Calculated properties

PBE+D3(BJ) gives delafossite CuAlO₂ (space group R-3m) an atomic volume of 10.0 Å³/atom. Measurements on it find a volume of 10.04 Å³/atom (diffraction).

SevenNet-0 (machine-learned potential) predicts that HfZrTiN₃ (space group Imm2) has an atomic volume of 11.3 Å³/atom.

GGA-PBEsol predicts that MnFeCr4S8 (space group F-43m) (-1% uniaxial strain along [110]) (remark: not the ground state) has an atomic volume of 17.2 Å³/atom.

PBEsol+SOC gives Pb3C2Ge (space group P3m1) an atomic volume of 21.9 Å³/atom.

GGA-PBE gives Sr₅Rh₁₂Co₂C₁₀ (space group Fmmm) an atomic volume of 13.2 Å³/atom.

GGA-PBE gives ordered InTe₀.₁₂₅Se₀.₁₂₅S₀.₇₅ (space group Cm) (-1.5% (010) biaxial strain) an atomic volume of 27.1 Å³/atom.

GGA-PBE gives ScCo₆Ge₆ (space group P6/mmm) an atomic volume of 13.2 Å³/atom.

GGA-PBEsol predicts that Zn₃Sb₂ (space group Pn-3m) has an atomic volume of 24.2 Å³/atom.

r²SCAN predicts that Ti₅CN₄ (space group I4/m) (+1.6% (001) biaxial strain) has an atomic volume of 9.9 Å³/atom.

PBE+U gives CaFe₂Ge₂O₈ (space group P-3) an atomic volume of 15.1 Å³/atom.

PET-OMat-S (machine-learned potential) predicts that CdMnTe₂ (space group Cm) (+1.5% axial strain in the [010] direction) has an atomic volume of 34.2 Å³/atom.

PET-OMat-S (machine-learned potential) predicts that EuZn₂Ge₂ (space group P4/nmm) (+1.5% (110) biaxial strain) has an atomic volume of 20.5 Å³/atom.